Computed values

When orthorhombic ZnAg₂Au₃ (Cmmm, orthorhombic) is calculated with r2SCAN, the lattice constant a is 4.128 Å, the density is 14.31 g/cm³, the mean distance to the nearest neighbour is 2.801 Å, the shortest distance from Ag to its first shell of neighbours is 2.803 Å and the longest distance from Ag to its first shell of neighbours is 2.989 Å.
When spinel cadmium gallate (Fd3̄m, cubic) (under 4 GPa) is calculated with HSE06, the lattice constant a is 8.573 Å, the density is 6.660 g/cm³, the mean distance to the nearest neighbour is 2.018 Å and the mean distance from the Ga site to its 6 nearest neighbours is 2.001 Å. When CdGa2O4 (spinel, Fd-3m) at ambient pressure is measured, a = 8.57 Å and the density is 6.62 g/cm³ (X-ray density).
When orthorhombic NiRuDy (Imma, orthorhombic) ((100) in-plane biaxial strain of -1.2%) is calculated with PBEsol, the lattice constant a is 5.077 Å, the lattice constant b is 5.024 Å, the lattice constant c is 7.355 Å, the density is 11.41 g/cm³, the mean distance to the nearest neighbour is 2.672 Å and the shortest distance from Ni to its first shell of neighbours is 2.512 Å.
We ran PBEsol on monoclinic EuI₃O₉ (P2₁/c, monoclinic) and found that its lattice constant a is 8.738 Å, its lattice constant b is 5.785 Å, its lattice constant c is 16.46 Å, its density is 5.955 g/cm³, its mean distance to the nearest neighbour is 1.886 Å and its β of the conventional cell is 114.9 °. As measured, EuI3O9 (phase not stated) has a density of 5.65 g/cm³ (calculated X-ray density).
We ran r2SCAN on Cu2Al5 (R-3m) (+0.8% biaxial strain in the (0001) plane) and found that its lattice constant a is 2.799 Å, its lattice constant c is 45.20 Å, its density is 4.255 g/cm³, its mean distance to the nearest neighbour is 2.645 Å, its shortest distance from Cu to its first shell of neighbours is 2.581 Å and its longest distance from Cu to its first shell of neighbours is 2.799 Å.
We ran r2SCAN on KFeO6I (P312) (at 5 GPa) and found that its lattice constant a is 4.972 Å, its lattice constant c is 5.611 Å, its density is 4.394 g/cm³, its mean distance to the nearest neighbour is 1.951 Å and its mean distance from the K site to its 6 nearest neighbours is 2.592 Å.
When rhombohedral BiLuO₂ (R3̄m, rhombohedral) (under uniaxial strain of +0.75% in the [0001] direction) is calculated with r2SCAN, the lattice constant a is 3.429 Å, the lattice constant c is 20.87 Å, the density is 9.747 g/cm³, the mean distance to the nearest neighbour is 2.291 Å, the shortest distance from O to its first shell of neighbours is 2.253 Å and the longest distance from O to its first shell of neighbours is 2.405 Å.
We ran rev-vdW-DF2 on monoclinic fluorine (P2₁/c, monoclinic) (remark: doubtful) and found that its lattice constant a is 3.747 Å, its lattice constant b is 3.271 Å, its lattice constant c is 5.782 Å, its density is 2.072 g/cm³ and its mean distance to the nearest neighbour is 1.423 Å. Experimentally, F2 (solid) has a density of 1.9 g/cm³.
We ran r2SCAN on Zr2Co2Ni (Immm) (-0.8% biaxial strain in the (001) plane) and found that its lattice constant a is 3.923 Å, its lattice constant b is 4.992 Å, its lattice constant c is 7.559 Å, its density is 8.054 g/cm³, its mean distance to the nearest neighbour is 2.426 Å and its shortest distance from Co to its first shell of neighbours is 2.274 Å.
We ran HSE06 on cubic Be₃MgSe₄ (P4̄3m, cubic) and found that its lattice constant a is 5.356 Å, its density is 3.970 g/cm³, its mean distance to the nearest neighbour is 2.297 Å, its shortest distance from Be to its first shell of neighbours is 2.271 Å and its longest distance from Be to its first shell of neighbours is 2.271 Å.
We ran HSE06+D3 on monoclinic C₄H₈N₂O₄ (C2/m, monoclinic) (under 6 GPa) and found that its lattice constant a is 8.165 Å, its lattice constant b is 10.23 Å, its lattice constant c is 3.539 Å, its density is 1.763 g/cm³, its mean distance to the nearest neighbour is 1.120 Å and its shortest distance from N to its first shell of neighbours is 1.025 Å. In the lab, C4H8N2O4 (C2/m) shows a = 8.205, b = 10.506, c = 4.146 Å (X-ray diffraction, on the paper's own axes).
We ran PBEsol on monoclinic Sn₂Ge₄SeTe₅ (C2/m, monoclinic) and found that its lattice constant a is 13.98 Å, its lattice constant b is 4.212 Å, its lattice constant c is 11.97 Å, its density is 6.475 g/cm³, its mean distance to the nearest neighbour is 2.921 Å and its β of the conventional cell is 115.1 °.
We ran r2SCAN+rVV10 on trigonal ZrTi₂Se₅Te (P3m1, trigonal) ((0001) in-plane biaxial strain of -1.5%) and found that its lattice constant a is 3.619 Å, its lattice constant c is 18.81 Å, its density is 5.521 g/cm³, its mean distance to the nearest neighbour is 2.613 Å, its shortest distance from Se to its first shell of neighbours is 2.525 Å and its longest distance from Se to its first shell of neighbours is 2.662 Å.
When orthorhombic PbTi₅ (Cmmm, orthorhombic) ((001) in-plane biaxial strain of +1%) is calculated with r2SCAN, the lattice constant a is 4.140 Å, the lattice constant b is 13.36 Å, the lattice constant c is 3.982 Å, the density is 6.731 g/cm³, the mean distance to the nearest neighbour is 2.849 Å and the shortest distance from Ti to its first shell of neighbours is 2.838 Å.
When NaHg (Cmcm) is calculated with PBEsol, the lattice constant a is 7.154 Å, the lattice constant b is 10.72 Å, the lattice constant c is 5.142 Å, the density is 7.532 g/cm³, the mean distance to the nearest neighbour is 3.058 Å and the shortest distance from Na to its first shell of neighbours is 3.093 Å. In the lab, it shows a = 7.19, b = 10.79, c = 5.21 Å (diffraction, on the paper's own axes).
We ran r2SCAN on monoclinic IrAg₂BaF₈ (P2/m, monoclinic) and found that its lattice constant a is 4.410 Å, its lattice constant b is 7.690 Å, its lattice constant c is 5.487 Å, its density is 6.278 g/cm³, its mean distance to the nearest neighbour is 2.156 Å and its β of the conventional cell is 97.69 °.